First-principles data

trigonal In3Al3N5P in No. 156, +0.8% biaxial strain in the (0001) plane / r²SCAN / average volume per atom 14.3 Å³ per atom
hexagonal barium nitride (Ba3N) in No. 193 / GGA-PBE / average volume per atom 45.4 Å³ per atom
orthorhombic vanadium cobalt nickel silicide (V9Co4NiSi8) in No. 71 / GGA-PBE / average volume per atom 12.6 Å³ per atom
hexagonal rubidium telluride (Rb2Te) in No. 194, at 6 GPa / LDA / average volume per atom 31.0 Å³ per atom
NaCl-type MgSe, +1.5% uniaxial strain along [110] / GGA-PBEsol / average volume per atom 20.4 Å³ per atom
zinc blende ZnS in No. 216, +0.5% biaxial strain in the (111) plane / Stillinger-Weber (force field) / average volume per atom 19.8 Å³ per atom; vs measured: unstrained ZnS (F-43m): volume 19.09 Å³/atom (diffraction)
monoclinic Pt8GeSi7 in No. 8, +0.5% biaxial strain in the (010) plane / GGA-PBE / average volume per atom 15.7 Å³ per atom
GeTiO2Se in Pmm2 / GGA-PBEsol / average volume per atom 15.5 Å³ per atom
fluorite TiO2 in No. 225 / r²SCAN / average volume per atom 9.2 Å³ per atom; vs measured: TiO2 (P42/mnm): volume 10.41 Å³/atom (diffraction)
tetragonal copper lead titanium oxide (Cu2PbTiO4) in No. 119 / MACE-MPA-0 (machine-learned potential) / average volume per atom 13.2 Å³ per atom
monoclinic Zr3Ge3N8 in No. 5, +1% biaxial strain in the (100) plane / GGA-PBEsol / average volume per atom 12.7 Å³ per atom
Y3Sc2In3N8 in Cm / PET-OMat-S (machine-learned potential) / average volume per atom 13.3 Å³ per atom
rhombohedral Ge2C3 in No. 166, at 1.5 GPa / LDA / average volume per atom 10.4 Å³ per atom
HfZr3Se8 in R-3m / MACE-MPA-0 (machine-learned potential) / average volume per atom 22.1 Å³ per atom
Cd2Bi in P-6m2 / MACE-MPA-0 (machine-learned potential) / average volume per atom 27.7 Å³ per atom
rhombohedral IrAu2CdZn4 intermetallic in No. 166 / MACE-MPA-0 (machine-learned potential) / average volume per atom 16.0 Å³ per atom